DFT results

According to PBEsol+D3(BJ), 2H-gallium(III) antimonide has a lowest Γ-point phonon frequency excluding acoustic modes (imaginary reported as negative) of 32.01 cm-1.
According to LDA, Na2Ti2Sb2O [I4/mmm] (under biaxial strain of +1.2% in the (110) plane) has a magnetization M of 0.00 Bohr magnetons per atom.
At the r2SCAN+rVV10 level, Pb6C5Ge [P3m1] (remark: doubtful: it includes the strain energy of another functional's geometry) shows a formation enthalpy of 1.29 eV atom⁻¹.
At the LDA level, AgInAsCl [I2_12_12_1] (under biaxial strain of -1% in the (001) plane) (remark: doubtful: the gap is so narrow that the bands may be crossed or inverted) shows a calculated min. direct gap of 0.343 eV.
At the rev-vdW-DF2 level, HfZrS4 [P-1] (remark: doubtful: it relaxed to a cell whose proportions differ from the given one's by over 8%) shows a formation enthalpy of -1.72 eV atom⁻¹.
In experiments on TiC (Fm-3m), the volume is 10.13 Å³/atom (diffraction). At the MACE-MPA-0 (machine-learned potential) level, titanium(IV) carbide [P-6m2] shows a volume of 10.7 Å³/atom.
At the LDA level, BaSrTe2O6 [Pm] (under biaxial strain of +3% in the (001) plane, other dimensions fixed) (remark: doubtful) shows a strain energy of 11.85 meV per atom.
According to PBEsol, NaPtGe3 [I4mm] (at the lattice parameters of SrPtGe3) has an average nearest-neighbor distance ⟨dNN⟩ of 2.642 Å and a Na-site bond length averaged over the 17 nearest neighbours of 3.402 Å.
Measurements on CdSe (P63mc) find a volume of 28.05 Å³/atom (diffraction). At the PBEsol+D3 level, wurtzite cadmium(II) selenide [P6_3mc] shows a volume of 27.1 Å³/atom.
According to PET-OMat-S (machine-learned potential), SiGe5Sb8 [Pm] has a formation enthalpy of 0.26 eV atom⁻¹.
At the PBEsol level, CaSnHf2O6 [P4/mmm] (at the lattice parameters of PbSnHf2O6) shows a calculated energy gap of 2.74 eV.
According to PBE, a sheet of WMoSe4 (+1% biaxial strain in its plane) has an electron effective mass m* of 0.43 m_0.
According to MACE-MPA-0 (machine-learned potential), BiGaN2 [R-3m] has a lowest Γ-point phonon frequency excluding acoustic modes (imaginary reported as negative) of -190.2 cm-1.
According to WC, ZnGeCl6 [R-3] has a calculated energy gap of 1.35 eV.
At the rSCAN level, RuNiGe2 [P2_1/m] (under biaxial strain of +2.4% in the (001) plane) shows a D(E) averaged from about 0.2 eV below to about 0.2 eV above EF of 0.388 states/eV per atom, a strain energy of 12.99 meV per atom and an average in-plane normal stress (+ tensile, − compressive) of 5.769 GPa.
According to PBEsol, ScTaCd2As2 [F222] (at the lattice parameters of ScTaGa2As2) has a D(E) averaged from about 0.2 eV below to about 0.2 eV above EF of 0.703 states/eV per atom.
At the HSE06@PBE level, Ge2ZnO3 [C2/m] shows a calculated energy gap of 2.85 eV.
According to PBE, MgZnO2 [R3m] (-0.8% biaxial strain in the (0001) plane) has a strain energy of 1.332 meV per atom and an average in-plane normal stress (+ tensile, − compressive) of -2.003 GPa.
According to r2SCAN, Mn2ZrSnO6 [R3] has a magnetization M of 0.00 Bohr magnetons per atom.
Experimentally, CrTe (P63/mmc) has a saturation moment per atom of 1.065 μB (10 K, magnetisation against field). According to LDA, NiAs-type chromium(II) telluride (spins antiparallel between neighbouring (0001) planes) has a magnetization M of 0.00 Bohr magnetons per atom.
According to LDA, PbGeCTe [R3m] (remark: doubtful) has an avg. Fermi velocity vF of 12.30 10⁵ m/s.
According to HSE06, a 2D sheet of HfSnS2Se2 (uniaxial strain of +3% in the sheet plane, transverse to the shortest primitive vector, no Poisson relaxation) has a calculated min. direct gap of 1.058 eV.
According to PBEsol, LaCuOS [P4/nmm] (-1% biaxial strain in the (001) plane) has a lowest Γ-point phonon frequency excluding acoustic modes (imaginary reported as negative) of 69.89 cm-1, a mean electronic dielectric constant ε∞ of 7.681 and a static refractive index n(0) averaged over directions of 2.772.
According to PBE, In3Ga3Al2As8 [P3m1] (under biaxial strain of +2.4% in the (0001) plane) has a strain perpendicular to the (0001) plane of -1.051 %.